How well do first-principles methods describe CsS3 (P-1)?

Density
- measured: 3.076 g/cm³ (triclinic)
- calculated, DFT-PBEsol: 3.159 g/cm³
- calculated, r²SCAN+rVV10: 3.15 g/cm³
- calculated, DFT-PBE: 2.76 g/cm³
- calculated, DFT-r2SCAN: 2.98 g/cm³
- calculated, DFT-HSE06: 2.86 g/cm³

Volume
- measured: 30.64 Å³/atom (diffraction)
- calculated, r²SCAN+rVV10: 30.15 Å³/atom
- calculated, DFT-HSE06: 33.26 Å³/atom
- calculated, DFT-PBE: 34.47 Å³/atom
- calculated, DFT-PBEsol: 29.91 Å³/atom
- calculated, DFT-r2SCAN: 31.82 Å³/atom